DFT results

compound	symmetry	system	functional	remark	top zone-centre optical mode [1/cm]	lab value
PdS2Cl6	P-1, #2	at a pressure of 1 GPa	rVV10	without LO-TO splitting	456	-
ZnTiGa2	P4/mmm, #123	same cell size and shape as MgTiGa2	HSE	without LO-TO splitting	239	-
ReRhCoSi	F-43m, #216	same cell size and shape as MnRhCoSi	r²SCAN	without LO-TO splitting	288	-
Ca4TiN4	P-1, #2	-	GGA-PBEsol	without LO-TO splitting	707	-
seleninyl difluoride	Pca2_1, #29	-	r2SCAN+D3(BJ)	without LO-TO splitting	957	-
α-SrSiO3	C2/c	-0.8% biaxial strain in the (100) plane	r²SCAN	without LO-TO splitting	1156	-
Cs2HgTe	Fm-3m, #225	-	r²SCAN	without LO-TO splitting	71	-
MgZn2SeTe2	P3m1, #156	-	PET-OMAD-S (machine-learned potential)	without LO-TO splitting	303	-
CaYSe2	R-3m, #166	-	GGA-PBEsol	without LO-TO splitting	217	-
In4LaY	F-43m	-	r²SCAN	without LO-TO splitting	200	-
SnNbAsO6	P312	-	HISS	without LO-TO splitting	812	-
ScNaTe2	P-3m1, #164	-	GGA-PBEsol	without LO-TO splitting	255	-
PtPd	P-6m2, #187	-	r²SCAN	without LO-TO splitting	199	-
Y2In2GaN5	R-3m, #166	-	r²SCAN	without LO-TO splitting	599	-
ordered Nb0.5Ta1.5Si	Fmm2, #42	-	PET-OMat-S (machine-learned potential)	without LO-TO splitting	416	-
ZrZnAg	P4/nmm, #129	-	MACE-MPA-0 (machine-learned potential)	without LO-TO splitting	163	-
ordered SrS0.5Te0.5	P4/mmm, #123	same cell size and shape as Ba2STe	SG4	without LO-TO splitting	130	-
1T-hafnium(IV) selenide	P-3m1, #164	sheared by +2.4% between the [1-100] and [11-20] axes	rev-vdW-DF2	without LO-TO splitting	215	-
indium orthotantalate	Cmmm, #65	-	SG4	without LO-TO splitting	794	InTaO4 (P2/c): highest zone-centre phonon = 829 cm⁻¹ (powder, Raman scattering)
ordered CdSe0.2Te0.8	R3m, #160	-	r²SCAN	without LO-TO splitting	183	-
ZrSnO4	C2/c, #15	-	r²SCAN	without LO-TO splitting	728	-
aluminium diboride	P6/mmm, #191	-1.2% strain applied along the [11-20] axis	HSE	without LO-TO splitting	1043	unstrained AlB2 (hexagonal AlB2-type, P6/mmm): highest zone-centre phonon = 980 cm⁻¹ (Raman scattering)
LaScCu2	Fm-3m, #225	-	GGA-PBEsol	without LO-TO splitting	160	-
Ga5Al3TeSe7	P3m1, #156	under biaxial strain of -2.25% in the (0001) plane	PET-OMat-S+D3(BJ) (machine-learned potential)	without LO-TO splitting	460	-